compound & space group & case & experiment & functional & remark & result \\
\hline
MgGeSb$_2$ & Pna2$_1$, no. 33 & - & - & GGA-PBEsol & - & hole effective mass (harmonic mean over directions) 0.100 m_0 \\
Cd$_2$ZnS$_2$Se & P3m1, no. 156 & +2.25% (0001) biaxial strain, out-of-plane dimension fixed & - & GGA-PBE & - & hole effective mass (harmonic mean over directions) 0.317 m_0 \\
ordered AlSb$_{0.25}$P$_{0.25}$As$_{0.5}$ & Pm, no. 6 & - & - & r²SCAN & - & calculated band gap E$_g$ 0.93 eV \\
ZnTlGaO$_4$ & R3m, no. 160 & - & - & GGA-PBE & - & incompressibility 140 GPa \\
NiCuAl$_2$ & P4mm, no. 99 & - & - & GGA-PBE & - & lattice constant a 3.184 Å; unit cell dimension c 5.202 Å; theoretical density 5.550 g/cm3; ⟨d$_{NN}$⟩ 2.483 Å \\
MgZrBi$_2$ & R$\bar{3}$m, no. 166 & +1% [0001] uniaxial strain, lateral dimensions fixed & - & r²SCAN & - & calculated band gap E$_g$ 0.00 eV \\
cubic barium metastannate & Pm$\bar{3}$m, no. 221 & under uniaxial strain of +0.5% in the [001] direction & unstrained BaSnO3 (Pm-3m): density = 7.24 g/cm³ & r²SCAN & - & theoretical density 7.120 g/cm3; ⟨d$_{NN}$⟩ 2.239 Å; shortest center-to-vertex distance in the O coordination polyhedron 2.065 Å; longest O bond length in the first coordination shell 2.078 Å; mean transverse normal strain -0.117 % \\
ferruccite (sodium fluoborate) & - & - & - & GGA-PBE & without LO-TO splitting & highest-frequency Γ mode without LO–TO splitting 1059 1/cm \\
ordered Ti$_{0.5}$Zr$_{0.5}$O$_2$ & I4$_1$/a, no. 88 & - & Ti0.5Zr0.5O2 (alloy, Pbcn): band gap = 3.65 eV (diffuse reflectance at room temperature) & GGA-PBEsol & - & calculated band gap E$_g$ 3.15 eV \\
MnAl & Pm-3m & on the lattice of MnZn & - & RPBE & doubtful & average DOS within approximately ±0.4 eV of the Fermi level 1.477 states/eV per atom \\
ordered Ge$_{0.3}$Si$_{0.7}$ & R3m, no. 160 & (0001) biaxial strain, ε = +1% & - & GGA-PBEsol & - & out-of-plane strain ε$_⊥$ for the (0001) orientation -0.415 % \\
ordered InSe$_{0.5}$S$_{0.5}$ & - & 2D sheet & - & GGA-PBEsol & - & ⟨d$_{NN}$⟩ 2.576 Å; separation of the outermost nuclei along the surface normal 5.246 Å; lattice constant a 3.908 Å; avg. NN distance at the In site (4 neighbors) 2.624 Å \\
BiInSe$_3$ & - & 2D sheet & - & GGA-PBEsol & - & lowest Γ-point phonon frequency excluding acoustic modes (imaginary reported as negative) 31.78 1/cm \\
Sr$_2$SnTiO$_6$ & P4mm, no. 99 & - & - & GGA-PBE & - & theoretical density 5.505 g/cm3; ⟨d$_{NN}$⟩ 2.107 Å; lattice constant a 5.672 Å; unit cell dimension c 4.105 Å; avg. NN distance at the Sr site (12 neighbors) 2.862 Å \\
CaMnO$_3$ (calcium manganese oxide) & P6$_3$/mmc, no. 194 & - & CaMnO3 (orthorhombic perovskite, Pnma): ordered moment = 2.75 μB (for Mn) & PW91 & not the ground state & largest single-site spin moment (m$_{max}$) 2.611 Bohr magnetons \\
ordered Zr$_{0.5}$Ti$_{0.5}$As & P3m1, no. 156 & ordering with P3m1 symmetry, 23% of pairs unlike & - & BLYP & - & average volume per atom 20.1 A^3/atom \\
MnPdGe & P$\bar{6}$2m, no. 189 & in the unit cell of TiPdGe & - & GGA-PBEsol & - & average DOS within approximately ±0.2 eV of the Fermi level 0.471 states/eV per atom; spin polarization around the Fermi energy -40.56 %; largest single-site spin moment (m$_{max}$) 3.494 Bohr magnetons \\
Ga2TeSe & - & sheet, +1% uniaxial strain along a shortest lattice vector & - & PET-OMat-S (machine-learned potential) & without LO-TO splitting & highest-frequency Γ mode without LO–TO splitting 276 1/cm \\
B2 TiRu & Pm-3m & +3% uniaxial strain along [001] & unstrained TiRu (B2, Pm-3m): band gap = 0 eV (a metal, no gap) & GGA-PBEsol & - & calculated band gap E$_g$ 0.00 eV \\
Cd4SSe2Te & Pm & +2.25% biaxial strain in the (010) plane & - & GGA-PBEsol & - & strain energy per atom 6.414 meV/atom; average in-plane stress (tensile positive) 1.630 GPa \\
ordered PbZr$_{0.5}$Ti$_{0.5}$O$_3$ & R3m, no. 160 & - & - & GGA-PBE & without LO-TO splitting & highest-frequency Γ mode without LO–TO splitting 766 1/cm \\
InBiSb$_4$Se$_6$Te$_3$ & - & 2D sheet & - & HSE06@PBE & - & calculated band gap E$_g$ 1.01 eV \\
delta-MoN & P63mc & -2% biaxial strain in the (0001) plane & unstrained MoN (hexagonal): density = 9.18 g/cm³ (theoretical density); unstrained MoN (hexagonal, N superlattice, P63mc): a = 5.725, c = 5.608 Å & GGA-PBEsol & - & lattice constant a 5.566 Å; unit cell dimension c 5.687 Å; theoretical density 9.573 g/cm3; ⟨d$_{NN}$⟩ 2.122 Å; shortest center-to-vertex distance in the Mo coordination polyhedron 2.109 Å; longest Mo bond length in the first coordination shell 2.184 Å \\
ordered Sn$_{0.8}$Ge$_{0.2}$S$_{0.6}$Te$_{0.4}$ & R3m, no. 160 & - & - & PET-OMAD-S (machine-learned potential) & - & lowest Γ-point phonon frequency excluding acoustic modes (imaginary reported as negative) -71.23 1/cm \\
ScGe2SbTe5 & P3m1 & +0.5% uniaxial strain along [11-20] & - & DFT-LDA & - & hole effective mass (harmonic mean over directions) 0.116 m_0 \\
In5AlP3As3 & P3m1 & - & - & PET-OMAD-S (machine-learned potential) & - & elastic modulus C$_{44}$ 25.58 GPa \\
gamma-dicobalt silicate & - & (110) biaxial strain, ε = +0.8% & unstrained Co2SiO4 (Pnma): ordered moment = 3.9 μB (for Co, 4.2 K, Co1 (4a) site, neutron diffraction) & GGA-PBEsol & - & average DOS within approximately ±0.4 eV of the Fermi level 0.552 states/eV per atom; spin polarization around the Fermi energy -99.31 %; largest single-site spin moment (m$_{max}$) 2.535 Bohr magnetons; strain energy per atom 1.235 meV/atom; average in-plane stress (tensile positive) 2.654 GPa \\
K$_4$InTaCl$_{12}$ & R$\bar{3}$m, no. 166 & +3% (0001) biaxial strain, out-of-plane dimension fixed & - & PET-OMAD-S+D3(BJ) (machine-learned potential) & - & strain energy per atom 5.106 meV/atom; average in-plane stress (tensile positive) 0.939 GPa \\
GeBi$_3$SbS$_7$ & P3m1, no. 156 & (0001) biaxial strain, ε = -2% & - & DFT-LDA & - & strain energy per atom 6.548 meV/atom; average in-plane stress (tensile positive) -2.313 GPa \\
CuGaO$_2$ (copper(I) gallium oxide) & P$\bar{6}$m2, no. 187 & - & - & MACE-MPA-0 (machine-learned potential) & - & polycrystalline shear modulus in the Voigt-Reuss-Hill approximation 13.77 GPa; Young's modulus (Voigt–Reuss–Hill average) 40.03 GPa; elastic modulus C$_{11}$ 148.9 GPa; elastic modulus C$_{12}$ 144.8 GPa; elastic modulus C$_{13}$ 129.0 GPa; elastic modulus C$_{33}$ 201.2 GPa \\
AuPdSnBi & P3m1 & - & - & GGA-PBE & - & average DOS within approximately ±0.2 eV of the Fermi level 0.443 states/eV per atom \\
Ba2SeS & P4/mmm & +3.6% biaxial strain in the (001) plane & - & PW91 & - & calculated minimum direct energy gap 2.037 eV \\